W2MoGeSi5 (Cm), (010) surface, 4.6 Å film
functional: DFT (PBEsol)
electron work function: 4.57 eV

Ti4C3N (R-3m), (11-20) surface, 4.6 Å film
functional: DFT (PBE)
electron work function: 3.92 eV

Ag, (0001) film, ca. 7 Å thick
functional: DFT-LDA
electron work function: 4.87 eV

bcc Mo (110) surface, 6.6 Å slab
functional: DFT (PBEsol)
electron work function: 4.79 eV
expt.: work function = 4.95 eV ((110) face)

As1 Nb1 P1 Ta1 (010) surface (Imm2), 6.8 Å slab
functional: DFT (PBEsol)
electron work function: 4.71 eV

Al2 Fe4 Nb1 Ta1 (11-20) surface (R-3m), 8.4 Å slab
functional: DFT (PBE)
remark: doubtful
electron work function: 4.53 eV

Cu1 Se1 (110) surface (F-43m), 9.6 Å slab
functional: r2SCAN meta-GGA
electron work function: 5.95 eV

body-centered cubic W (110) surface, 11.2 Å slab
functional: DFT (PBEsol)
electron work function: 4.84 eV
expt.: work function = 5.22 eV (bcc, (110) face)

Hf1 Si2 Zr1 (010) surface (P21/m), 3.8 Å slab
functional: WC
electron work function: 3.75 eV

B4 Mo1 W1 (11-20) surface (R3m), 6.0 Å slab
functional: DFT (PBE)
electron work function: 4.94 eV

Cr1 Ge2 Mn1 (110) surface (Fm-3m), 6.2 Å slab
functional: DFT-LDA
electron work function: 4.76 eV

Al2 Mn1 Ni1 (110) surface (P4/mmm), 4.0 Å slab
functional: DFT (PBEsol)
electron work function: 4.59 eV

Pd5 Ti3 (110) surface (P4/mmm), 11.7 Å slab
functional: DFT (PBE)
electron work function: 4.33 eV

Al1 Ir1, (110) film, ca. 11 Å thick
functional: DFT (PBEsol)
electron work function: 5.15 eV

HfTeS2 (P21/m), sheet, 2 layers
functional: optB88-vdW
electron work function: 4.76 eV

VWN2 (Imm2), (100) surface, 4.2 Å film
functional: r2SCAN meta-GGA
electron work function: 4.12 eV

modderite (CoAs), (010) surface, 3.5 Å slab
functional: r²SCAN+rVV10
remark: doubtful
electron work function: 5.08 eV

Pd1 Ti1 Zn2 (110) surface (P4/mmm), 4.2 Å slab
functional: DFT (PBE)
electron work function: 4.37 eV

Fe2 S1 Te1, sheet
functional: DFT (PBE)
remark: doubtful
electron work function: 4.81 eV

C2Si (P3m1), (11-20) surface, 7.3 Å film
functional: r2SCAN meta-GGA
electron work function: 4.85 eV

umangite (Cu3Se2), (100) surface, 12.8 Å slab
functional: r2SCAN meta-GGA
electron work function: 5.63 eV

L10 CoPt (110) surface, 7.5 Å slab
functional: DFT (PBEsol)
electron work function: 5.19 eV

In3 La1, (111) film, ca. 8 Å thick
functional: rev-vdW-DF2
electron work function: 3.71 eV

Al4 Cu1 Ru1 (101) surface (P4/mmm), 13.4 Å slab
functional: DFT-LDA
electron work function: 4.36 eV

CuH2 (P42/mnm), (100) surface, 12.5 Å film
functional: DFT-LDA
electron work function: 5.35 eV

Mo1 N2 Ta1 (10-10) surface (P-3m1), 7.4 Å slab
functional: DFT-LDA
electron work function: 4.67 eV

NbSSe, Br substituting for Se in a sheet, 14.3% Br
functional: RPBE
remark: doubtful
electron work function: 5.70 eV

dhcp Cu (10-10) surface, 6.7 Å slab
functional: rSCAN
electron work function: 4.77 eV
expt.: Cu (Fm-3m): work function = 4.5 eV (approximate)

In, (001) film, about 13 Å thick, with Al for the outermost In
functional: DFT (PBE)
electron work function: 3.96 eV

MnFe, (101) film, about 8 Å thick ({111} on the underlying cubic axes)
functional: DFT (PBEsol)
remark: doubtful
electron work function: 5.09 eV

CdI2-type FeBr2, sheet, 4 monolayers
functional: rVV10
electron work function: 5.45 eV

Co1 Fe1 Mn1 (100) surface (Fmm2), 6.8 Å slab
functional: DFT (PBE)
electron work function: 3.27 eV